Computed values

Q: What does PBE give for Al3 As2 P1 in P3m1, #156 (+0.5% biaxial strain in the (11-20) plane)?
A: The cell volume per atom is 22.8 Å^3/atom.

Task: estimate the SevenNet-0 (machine-learned potential) result for HfTa3C4 in Pm-3m (+1% biaxial strain in the (111) plane).
Answer: cell volume per atom 11.6 Å^3/atom

Q: What does PBEsol give for HfZrN2 in P-6m2 (-2.25% uniaxial strain along [1-100])?
A: The cell volume per atom is 11.4 Å^3/atom.

Q: What does PBEsol give for InLiO in P4/mmm?
A: The cell volume per atom is 13.2 Å^3/atom.

Task: estimate the MACE-MPA-0 (machine-learned potential) result for Cd2 Hg1 Mg2 Se5 in P3m1, #156 (-1.5% biaxial strain in the (11-20) plane).
Answer: cell volume per atom 28.7 Å^3/atom

Q: What does PBEsol give for Cu3TaAs2I2 in Cmm2 (at 1.5 GPa)?
A: The cell volume per atom is 23.1 Å^3/atom.

Q: What does PBE give for wurtzite MgO in P63mc?
A: The cell volume per atom is 12.4 Å^3/atom.
When MgO (Fm-3m) is measured, the volume is 9.34 Å³/atom (296 K, diffraction).

Task: estimate the LDA result for Al1 N6 Sc3 Y2 in P3m1, #156.
Answer: cell volume per atom 11.5 Å^3/atom